AgCu2Sc2 [No. 127]; DFT-r2SCAN; calculated E_g 0.00 eV
Ga2NiFe4 [No. 166]; DFT-HSE06; calculated E_g 0.00 eV
W2InK3O9 [No. 164]; DFT-HSE06; calculated E_g 3.63 eV
NaOs2Br8 [P-1]; DFT-HSE06; calculated E_g 0.89 eV
TiLiCl4 [No. 10]; DFT-HSE06; calculated E_g 2.93 eV
C19H13BrO2 [P21]; DFT-HSE06; calculated E_g 3.58 eV
Ba3SiO [No. 74]; GW (G0W0 from HSE06); calculated E_g 0.52 eV [lab value: Ba3SiO (orthorhombic inverse perovskite, Pnma): band gap = 0.62 eV (ceramic, 300 K, diffuse reflectance)]
Mn2AcSr3O8 [No. 38]; DFT-HSE06; calculated E_g 0.00 eV
calcium zirconate [No. 167]; DFT-HSE06; calculated E_g 5.51 eV
AlMg4Sr [No. 51]; DFT-r2SCAN; calculated E_g 0.00 eV
GeSb2Te4 [Pbam]; r²SCAN+rVV10; calculated E_g 0.14 eV
YCeGeCl2 [No. 156]; DFT-HSE06; calculated E_g 0.54 eV
Er2B2O5Cl2 [No. 55]; DFT-HSE06 (remark: 4f levels left out); calculated E_g 6.62 eV
LaCe3Y2N6 [C2/m]; DFT-HSE06; calculated E_g 0.00 eV
ordered RbNa0.5Li0.5O [No. 72]; DFT-HSE06; calculated E_g 4.05 eV
Ti2Zn2Ga [Cmmm]; DFT-r2SCAN; calculated E_g 0.00 eV